Calculated properties

rock-salt magnesium monosulfide in No. 225 was studied in AFQMC, where its K0 equals 83 GPa. In experiments on it, the bulk modulus is 78.9 GPa (powder, high-pressure equation of state). Within LDA, TiWSe4 in No. 65 is found to have a DOS within ~0.2 eV of EF of 0.750 states/eV per atom. Ni3FeMn4 in No. 47 was studied in r²SCAN, where its DOS within ~0.2 eV of EF equals 0.409 states/eV per atom, its electron spin polarization in an energy window around EF equals 39.65 % and its largest single-site spin moment (m_max) equals 3.702 μB. SnHgLi2SSe3 in No. 8 was studied in HSE, where its computed bandgap equals 1.88 eV. Within LC-ωPBE, wolframite-type manganese(II) molybdate in No. 13 (-1.5% biaxial strain in the (001) plane) is found to have a computed bandgap of 6.38 eV. Within r²SCAN+rVV10, V3CrP4 in No. 6 (+2% biaxial strain in the (001) plane, other dimensions held) is found to have a DOS within ~0.2 eV of EF of 0.535 states/eV per atom. MnFe in No. 166 was studied in r²SCAN (remark: not the ground state; doubtful), where its V/N equals 10.2 Å3/atom. Within TASK, BiYRbH in No. 160 (remark: doubtful) is found to have a hole effective mass (harmonic mean over directions) of 1.612 m_e. ordered FeAl1.5Ga0.5 in No. 5 was studied in WC, where its V/N equals 12.7 Å3/atom. Within HSE, Co5Ge in No. 164 (at 10 GPa) is found to have a net magnetic moment μ of 1.57 μB/atom. KLaSn2O6 in I-42m (-2% biaxial strain in the (001) plane) was studied in MACE-MPA-0 (machine-learned potential), where its V/N equals 13.3 Å3/atom. Al4In2AsPSb4 in No. 8 was studied in r²SCAN, where its V/N equals 28.6 Å3/atom. Within SevenNet-0 (machine-learned potential), Ga2CuZnSc4 in No. 123 is found to have a K0 of 83 GPa. Within GGA-PBEsol, InAlPAs in Pmm2 is found to have a V/N of 24.0 Å3/atom. GeMg3O4 in No. 166 was studied in GGA-PBEsol, where its computed min. direct gap equals 2.517 eV. Within LDA, NiPtZr2Si2 in No. 160 is found to have a heat of formation of -0.96 eV/atom. Ni2AgAsO6 in No. 146 (no spin) was studied in r²SCAN, where its V/N equals 10.1 Å3/atom. C10H10O4S2 in No. 2 (at 2 GPa) was studied in HSE06+D3, where its CBM effective mass equals 1.37 m_e. Within GGA-PBEsol, HfTiGe2O8 in C2/m (on the lattice of HfSnGe2O8) is found to have an elastic Debye temperature θD of 621.6 K. Ni2SnCuIn2 in P3m1 was studied in GGA-PBEsol, where its computed bandgap equals 0.00 eV. AlNiFeTi in No. 216 was studied in GGA-PBEsol, where its elastic stiffness c12 equals 167.2 GPa, its elastic stiffness c44 equals 115.5 GPa, its polycrystalline Poisson's ratio ν (Hill average) equals 0.336, its speed of sound (longitudinal, polycrystalline) equals 6.574 km s⁻¹, its polycrystalline shear wave velocity equals 3.267 km s⁻¹ and its elastic Debye temperature θD equals 475.6 K. NiZr2SbP in No. 194 (+2.4% biaxial strain in the (0001) plane) was studied in r²SCAN, where its DOS within ~0.2 eV of EF equals 0.459 states/eV per atom, its strain energy equals 9.455 meV atom⁻¹ and its average of the two in-plane principal stresses (tension taken as positive) equals 3.714 GPa. tetradymite-type Bi2Te2Se in No. 166 (+4.5% uniaxial strain along [11-20]) was studied in rVV10, where its strain energy equals 9.671 meV atom⁻¹ and its applied uniaxial stress (σ > 0 for tension) equals 2.012 GPa. Re2U in No. 227 was studied in PET-OMat-S (machine-learned potential) (remark: without LO-TO splitting), where its highest optical phonon frequency at Γ equals 261 cm-1. ordered Ta0.75Nb0.25Ru in No. 139 (+1.6% uniaxial strain along [110], other dimensions held) was studied in revTPSS, where its DOS within ~0.2 eV of EF equals 0.852 states/eV per atom. Within PET-MAD-S 1.6 (machine-learned potential), InHg2AgSe4 in No. 40 is found to have a polycrystalline shear wave velocity of 1.301 km s⁻¹ and an elastic Debye temperature θD of 142.8 K. Within PET-OMat-S (machine-learned potential), InPu2Si in No. 123 (remark: not the ground state) is found to have a Voigt–Reuss–Hill shear modulus of 20.25 GPa, a VRH-averaged elastic modulus E of 54.55 GPa, an elastic stiffness c11 of 88.29 GPa, an elastic stiffness c12 of 24.89 GPa, an elastic stiffness c13 of 56.04 GPa and an elastic stiffness c33 of 111.2 GPa. Sn3As2Se6 in P-31m was studied in r²SCAN, where its DOS within ~0.4 eV of EF equals 0.197 states/eV per atom. Within LDA, ordered Ga0.5Al0.5P in No. 8 is found to have a hole effective mass (harmonic mean over directions) of 0.322 m_e. Within HSE, Ir4HgGa3 in P4/mmm is found to have a computed bandgap of 0.00 eV. Within GGA-PBEsol, Ru2ScBa3O9 in No. 164 is found to have a V/N of 12.9 Å3/atom. Within HSE, PdCo2Se4 in No. 1 (Cm order) (remark: doubtful: it includes the strain energy of another functional's geometry) is found to have an energy relative to the C2/m ordering of 71.38 meV atom⁻¹.